First-principles data

formula  symmetry  system  measured  functional  remark  result
CdZrCSe  P3m1  uniaxially strained by +1% along [0001]  -  DFT (PBE)  without LO-TO splitting  top optical phonon 729 cm-1
Sn2CO2  -  2D slab, in-plane εxx = εyy = +1.5%  -  WC  -  ionization energy 7.1 eV
K2AgFeH6  P4/mmm  -  -  DFT (PBEsol)  -  energy of formation -0.1 eV/atom
rock salt CaSe  Fm-3m  -  smallest direct gap 4.9 eV  GW (G₀W₀@PBE)  -  calculated smallest direct gap 4.644 eV
ZrN  P6_3/mmc  uniaxially strained by -0.5% along [0001]  unstrained ZrN (Fm-3m): volume 11.99 Å³/atom (diffraction)  DFT (PBEsol)  -  volume 12 Å³/atom
MgZn4O5  Imm2  -  -  MACE-MPA-0 (machine-learned potential)  -  energy of formation -1.8 eV/atom
InBN2  C2/m  -  -  PET-OMAD-S (machine-learned potential)  doubtful: it includes the strain energy of another functional's geometry  energy of formation -0.1 eV/atom
TiNbGe2Si2  C2  [010], [100] shear strain component = +0.75%  -  DFT (PBEsol)  -  mean distance to the nearest neighbour 2.577 Å; shortest distance from Ti to its first shell of neighbours 2.596 Å; longest distance from Ti to its first shell of neighbours 3.297 Å
TiGe3O8  Pmmm  constrained to the SnGe3O8 lattice  -  DFT (PBE)  -  calculated band gap 0.8 eV
β-Si3N4  -  -  formation enthalpy -828 kJ/mol (powder, 298.15 K, fluorine combustion calorimetry)  DFT (PBEsol)  -  energy of formation -1.2 eV/atom
HfZr3O8  C222  +3% biaxial strain in the (100) plane, other dimensions held  -  DFT (r2SCAN)  -  mean electron mass 0.70 m_e
SiMo4Ge7  Pm  ε_biax = +1% in the (001) plane, all other strains zero  -  DFT (PBE)  -  density of states within about 0.4 eV of the Fermi level 0.153 states/eV per atom; energy relative to the unstrained cell 3.619 meV/atom; mean in-plane stress, positive in tension 3.619 GPa
Ni  Fm-3m  no spin  -  DFT (PBEsol)  doubtful  density of states within about 0.4 eV of the Fermi level 2.115 states/eV per atom
Pb2ZrSnO6  Amm2  (001) biaxial strain, ε = +1%  -  DFT (PBE)  doubtful  hole mass (harmonic mean over directions) 0.687 m_e
SrSb2V2O9  Aea2  -  -  PBE+U  -  lattice constant a 5.878 Å; lattice constant b 22.41 Å; lattice constant c 6.336 Å
LiI  I4/mmm  -  LiI (Fm-3m): highest zone-centre phonon 144 cm⁻¹ (film, far-infrared transmission)  DFT (LDA)  without LO-TO splitting  top optical phonon 268 cm-1
LiHg3  P63/mmc  +2.4% biaxial strain in the (0001) plane  -  DFT (PBEsol)  -  strain normal to the (0001) plane -2.902 %
Fe3Co  Cmmm  -1.5% uniaxial strain along [010]  -  DFT (PBE)  -  longest distance from Fe to its first shell of neighbours 2.483 Å; mean transverse strain 0.416 %
HfNbAlC  P6_3mc  -  -  DFT (PBEsol)  -  density of states within about 0.4 eV of the Fermi level 0.312 states/eV per atom
Tl3ClBr2  P-6m2  (0001) biaxial strain, ε = +1.2%  -  DFT (PBEsol)  -  hole mass (harmonic mean over directions) 0.430 m_e
SnGeGaSb3Te8  Pm  under uniaxial strain of +2.4% in the [010] direction, other dimensions fixed  -  DFT (LDA)  -  density of states within about 0.4 eV of the Fermi level 0.410 states/eV per atom; uniaxial stress, positive in tension 1.765 GPa
In3Al5As8  Cm  -  -  DFT (PBEsol)  -  volume 25 Å³/atom
InB3N2P2  P3m1  -  -  rev-vdW-DF2  -  volume 14 Å³/atom
Ni2Cu3Al3  P-6m2  -  -  MACE-MPA-0 (machine-learned potential)  -  volume 13 Å³/atom